Calculated properties

formula & space group & system & observed & functional & remark & result \\
\hline
ordered Ta$_{0.5}$Nb$_{0.5}$C & R$\bar{3}$m & point defect $\mathrm{Hf_{Nb}}$, 1 out of 7 & - & PBE & - & N(E) within ~0.4 eV of E$_{F}$ 0.310 states/eV per atom \\
VMo$_{2}$WS$_{8}$ & Imm2 & neutral point defect $\mathrm{Va_{S}}$ (site 2 of 4), supercell size: 24 atoms, reference: pure elements & - & PBE+D3(BJ) & - & defect formation enthalpy ΔH$_{f}$ 3.0 eV \\
H$_{4}$SnN$_{2}$F$_{2}$ & C2/m & 2D form, 2L & - & r²SCAN+D3(BJ) & - & ionisation energy 6.2 eV \\
ordered PdGe$_{0.5}$Si$_{0.5}$ & Pmc2$_{1}$ & (0 1 0)-oriented surface, 12.6 Å slab & - & optB86b-vdW & - & electron work function 4.5 eV \\
LuLa$_{3}$O$_{6}$ & R$\bar{3}$ & - & - & revTPSS & doubtful: it includes the strain energy of another functional's geometry & heat of formation -3.5 eV/atom \\
ordered CeP$_{0.5}$As$_{0.5}$ & R$\bar{3}$m & - & - & PBEsol & - & net spin moment 0.2 μB per atom \\
Heusler SnMnNi$_{2}$ & - & (1 1 0)-oriented surface, 8.6 Å slab & - & RPBE & doubtful: it includes the strain energy of another functional's geometry & surface energy per unit area 1.2 J m-2 \\
GaSb & P4/mmm & (1 1 0)-oriented surface, 5.8 Å slab & - & PBE & - & surface energy per unit area 0.2 J m-2 \\
ZnMg$_{2}$O$_{3}$ & P$\bar{3}$m1 & (10$\bar{1}$0)-oriented surface, 5.2 Å slab & - & PBE & - & ionisation energy 5.5 eV \\
Sc2InAlN4 & Pmm2 & neutral N vacancy (site 1 of 4), 32-atom cell & - & PBEsol & - & theoretical largest gap near E$_{F}$ 0.833 eV; theoretical gap between the highest occupied and lowest unoccupied levels 0.000 eV \\
NiO & Fm-3m & - & ordered moment = 1.77 μB (rocksalt (cubic), antiferromagnetic, for Ni) & r2SCAN & not the ground state & largest atomic spin magnetic moment 1.694 μ_B \\
Sn$_{3}$Ge$_{6}$SeS$_{5}$Te$_{3}$ & P31m & - & - & GLLB-SC & doubtful & harmonic mean of the directional hole effective masses 0.328 m_0 \\
ZrTiSi2 & Pmn21 & (100) surface, 3.7 Å film & - & MACE-MPA-0 (machine-learned potential) & - & surface energy per unit area 1.9 J m-2 \\
TiHfGe$_{2}$Si$_{2}$ & F222 & (1 1 0)-oriented surface, 6.4 Å slab & - & r2SCAN & - & N(E) within ~0.2 eV of E$_{F}$ 0.413 states/eV per atom \\
ScInAl2N4 & I-4 & Sn substituting for In, 1 in 4 & - & r2SCAN & - & substitution energy E$_{sub}$ 1.9 eV \\
MoWS$_{2}$Se$_{2}$ & Pm & point defect $\mathrm{Sb_{Mo}}$ (site 2 of 2), 1 out of 4 & MoWS2Se2 (alloy, P63/mmc): optical gap = 1.74 eV (nanostructure, UV-Vis absorbance) & PBE+D3(BJ) & doubtful: the moment doesn't fit the electron count, so bands are partly filled on this k-mesh & theoretical largest gap near E$_{F}$ 0.204 eV; theoretical gap between the highest occupied and lowest unoccupied levels 0.000 eV \\